Crystal & Symmetry & Theory & Result & lab value \\
\hline
FeH₁₀O₁₆P₄ & P1̄ & r2SCAN+U+rVV10 & site moments (Fe) 3.48 μB & - \\
KLiPaS3 & Cmcm & r²SCAN & mean Bader basin volume (K) 22.3 Å³; mean Bader basin volume (Li) 3.4 Å³; mean Bader basin volume (Pa) 20.5 Å³; mean Bader basin volume (S) 34.9 Å³ & - \\
F₄Te & C2/c & r2SCAN+rVV10 & mean electron mass 1.20 m_e & - \\
O₃SnZn & R3̄c & r²SCAN & calculated band gap 2.02 eV & O3SnZn (R-3): optical gap = 3.7 eV (at an unstated temperature, by optical absorption) \\